Mg2Sb2O7 (space group C2/m, #12) | r2SCAN-L | average volume per atom: 13.6 Å³ per atom
AlCu2Nb (space group P4mm, #99) | MACE-MPA-0 (machine-learned potential) (remark: without LO-TO splitting) | highest optical phonon frequency at Γ: 310 1/cm
Al2CuNiCo (space group P3m1, #156), +1.5% shear strain between [0001] and [1-100] | DFT-HSE06 | calculated band gap E_g: 0.00 eV
Li2InGaSeTe3 (space group P1), at 6 GPa | TASK | calculated minimum direct energy gap: 1.306 eV
Cd2K2F4BrCl (space group I4mm, #107) | DFT-HSE06 | calculated minimum direct energy gap: 4.578 eV
Mo2CSi (space group Pmn21, #31) | vdW-DF3-opt2 | calculated band gap E_g: 0.00 eV
Mg5BaP4 (space group P-3m1, #164), +2.25% uniaxial strain along [1-100], other dimensions held | DFT-HSE06 | calculated minimum direct energy gap: 2.207 eV
InCu4Lu (space group F-43m, #216), +2.4% biaxial strain in the (001) plane | DFT-HSE06 | electronic DOS in a window of about ±0.2 eV centered on the Fermi energy: 0.095 states/eV per atom | energy difference ΔE with respect to the unstrained lattice: 9.176 meV atom⁻¹ | average in-plane stress (tensile positive): 3.888 GPa
Pd2Fe2Cr (space group I4/mmm, #139), at 4.5 GPa | optB88-vdW (remark: doubtful) | magnetic moment: 0.66 μB per atom
Fr2Se3 (space group Cmc21) | PET-MAD-S 1.6+D3(BJ) (machine-learned potential) | E_f: -0.94 eV/atom
ordered HfS0.5SeTe0.5 (space group P3m1, #156) | rVV10 | average volume per atom: 26.3 Å³ per atom
Al4Sr2BaO9 (space group R-3m, #166) | vdW-DF-cx | calculated minimum direct energy gap: 3.686 eV
CuIrSr2N2 (space group Pmmm, #47) | MACE-MPA-0 (machine-learned potential) | bulk modulus B: 75 GPa
Zn4YMg (space group Immm, #71) | rev-vdW-DF2 | electronic DOS in a window of about ±0.2 eV centered on the Fermi energy: 0.447 states/eV per atom
Hg4Te3Se (space group P-43m) | DFT-HSE06 | formation energy referenced to the F-43m phases of HgTe and HgSe: 9.112 meV atom⁻¹
SiSTe (space group R-3m, #166) | rVV10 | lowest optical-branch frequency at the BZ center (negative for an imaginary mode): 23.46 1/cm
ZrCaO3 (space group R-3c, #167) | DFT-PBEsol (remark: without LO-TO splitting) | highest optical phonon frequency at Γ: 784 1/cm
ordered Mg0.25Cd0.25Hg0.5S (space group I-42m, #121) | r2SCAN+SOC | calculated minimum direct energy gap: 1.114 eV
GaAlB3N5 (space group R3m) | DFT-r2SCAN | electron band mass: 0.44 m_0
ordered Mg0.2Cd0.8Te (space group R3m, #160), +2.25% uniaxial strain along [1-100] | DFT-PBEsol | lowest optical-branch frequency at the BZ center (negative for an imaginary mode): 20.16 1/cm
Li4CaP2 (space group R-3m, #166) | r2SCAN+SOC | average volume per atom: 16.6 Å³ per atom
Si (space group Ia-3, #206) | vdW-DF2 | average volume per atom: 20.3 Å³ per atom [experiment: volume = 18.26 Å³/atom (diffraction)]
ZnCsAs (space group Cmcm, #63) | DFT-PBEsol | highest Γ-point phonon frequency of the simulation cell: 232.7 1/cm
ringwoodite (Mg2SiO4), +3% uniaxial strain along [111], other dimensions held | DFT-HSE06 | calculated band gap E_g: 6.58 eV [experiment: unstrained Mg2SiO4 (forsterite, Pnma): band gap = 8.7 eV (300 K, normal-incidence specular reflectance)]